hexagonal sodium antimonide (0001) surface, film 14.3 angstroms in thickness | PBEsol | computed min. direct gap: 0.549 eV; vs measured: Na3Sb (hexagonal, Na3As type, P63/mmc): band gap = 1.1 eV (n-type)
boron nitride (space group P6̄m2), free-standing 2D crystal, 3-layer-thick film | LDA | computed min. direct gap: 4.429 eV; vs measured: BN (hexagonal (h-BN), P63/mmc): smallest direct gap = 6.4 eV (film, 300 K, photocurrent spectroscopy)
Al₃P₂As (100) surface (space group Imm2), film 7.8 angstroms in thickness | HSE06 | computed min. direct gap: 2.362 eV
PtPdSe2S2 (space group Pc) | GLLB-SC | computed min. direct gap: 1.243 eV